Calculated properties

crystal; symmetry; system; experiment; theory; remark; result
SrZrSe3; Pnma; under uniaxial strain of -0.5% in the [001] direction; -; HSE12s; -; computed band gap E_g 0.88 eV
NaMg2AlSeS3; Cm; (010) in-plane biaxial strain of +2%, no out-of-plane cell relaxation; -; r2SCAN meta-GGA; -; electron band mass 0.28 m_0
Ti2Se; P63/mmc; -; -; PET-MAD-S 1.6 (machine-learned potential); -; "second-order elastic constant C44 83.35 GPa; ν_H 0.245; longitudinal sound velocity v_l (polycrystalline) 6.099 km/s; v_t (polycrystal) 3.542 km/s; Debye temperature from elastic constants 451.3 K"
TiSnS4; I-4; -; -; LDA+SOC; -; electron band mass 0.64 m_0
Co5Pd4Ni; P3m1; under uniaxial strain of -2% in the [1-100] direction; -; GGA-PBEsol; doubtful; magnetic moment per atom 1.08 Bohr magnetons per atom
BaAl2GeO6; R-3; -; -; r2SCAN meta-GGA; doubtful: two programs disagree under PBEsol; hole effective mass (harmonic mean over directions) 1.906 m_0
Pb2Sn6Se7S; Cm; (010) in-plane biaxial strain of +2%, no out-of-plane cell relaxation; -; r2SCAN+rVV10; -; "average distance from each atom to its closest neighbor 2.726 angstrom; d_min(Se–first shell) 2.693 angstrom; maximum first-shell Se–neighbour separation r_max 3.286 angstrom"
ordered Hg0.5Zn0.5Se; P63mc; -; -; GGA-PBEsol; -; "a 4.152 angstrom; lattice parameter c 13.70 angstrom; ρ 6.883 g/cc; average distance from each atom to its closest neighbor 2.499 angstrom"
Ca2Pd2Ag; C2/c; -; -; GGA-PBEsol; -; lowest optical phonon frequency at Γ (imaginary shown as negative) 61.77 cm⁻¹
NbSnPtTe6; R3; -; -; BEEF-vdW; -; average volume per atom 31.1 A^3/atom
RuIrO4; Cmmm; -; -; DFT-LDA; -; density of electronic states g(E) within roughly 0.2 eV on either side of the Fermi level 0.472 states/eV per atom
IrAl2; Fm-3m; -; -; GGA-PBEsol; -; "density of electronic states g(E) within roughly 0.2 eV on either side of the Fermi level 0.422 states/eV per atom; average Fermi velocity 8.420 10⁵ m/s"
ordered Zr0.25Ti0.75O2; Pm; under uniaxial strain of +2.4% in the [010] direction; -; DFT-LDA; -; computed smallest valence-to-conduction band gap at the same k-point 2.508 eV
LaCN2Cl; P21/m; (001)-plane biaxial strain: -3.6%; unstrained LaCN2Cl (P21/m): volume 15.92 Å³/atom (diffraction); revTPSS; -; average volume per atom 15.3 A^3/atom
Sn2GeC; I-42d; -; -; r2SCANh; -; computed band gap E_g 0.50 eV
CrPd5P; P4/mmm; -; -; MACE-MPA-0 (machine-learned potential); without LO-TO splitting; highest Γ-point phonon frequency 279 cm⁻¹
chalcopyrite CuGaS2; -; -; volume 18.75 Å³/atom (diffraction); GGA-PBEsol; -; average volume per atom 18.3 A^3/atom
SrAu3Ga2; P6/mmm; -; -; PET-OMat-S (machine-learned potential); -; ΔE_f -0.49 eV atom⁻¹
Hf3ZrSb2As2; P-3m1; (10-10) in-plane biaxial strain of +3%, no out-of-plane cell relaxation; -; GGA-PBEsol; -; "E(ε) − E(0) 30.97 meV/atom; average of the two in-plane principal stresses (tension taken as positive) 7.372 GPa"
Mg5ZnSTe5; P3m1; -; -; r2SCAN+SOC; -; electron band mass 0.20 m_0
ScAg2Zn; Fm-3m; -; -; DFT-LDA; -; ΔE_f -0.28 eV atom⁻¹
Zn2HfSiO6; R3; -; -; GGA-PBEsol; -; average volume per atom 9.9 A^3/atom
Cd3SnS3Se; P4/mmm; using the Cd3ZnS3Se cell parameters; -; r2SCAN meta-GGA; -; density of electronic states g(E) within roughly 0.2 eV on either side of the Fermi level 0.137 states/eV per atom
C2H4O2SSe; Pc; at 4.5 GPa; C2H4O2SSe (Pc) at ambient pressure: volume 11.87 Å³/atom (173 K, diffraction); rVV10; -; average volume per atom 9.9 A^3/atom
C4N5Se3; P-1; (001)-plane biaxial strain: -2%; -; r2SCAN+D3(BJ); -; computed band gap E_g 0.00 eV
CrAs2; Cmc21; -; -; PET-OMat-S (machine-learned potential); -; ΔE_f -0.07 eV atom⁻¹
PtZn2Ge; P63/mmc; (0001)-plane biaxial strain: +1.5%; -; PET-OMat-S (machine-learned potential); -; "E(ε) − E(0) 5.510 meV/atom; average of the two in-plane principal stresses (tension taken as positive) 3.438 GPa"
Cs2InI5; P4/mmm; -; -; PBEsol+D3(BJ); -; computed smallest valence-to-conduction band gap at the same k-point 0.874 eV
NaMnBi; P4/nmm; -; -; TASK; -; magnetic moment per atom 0.00 Bohr magnetons per atom
BaCoBi2; Cmcm; ferromagnetic order; -; vdW-DF-cx; -; magnetic moment per atom 0.16 Bohr magnetons per atom
LaAu2CuGa2; P-3m1; on the lattice of LaAu2AgGa2; -; GGA-PBEsol; -; computed band gap E_g 0.00 eV
RbRhS2; R-3m; -; -; WC; -; bulk modulus K 73 GPa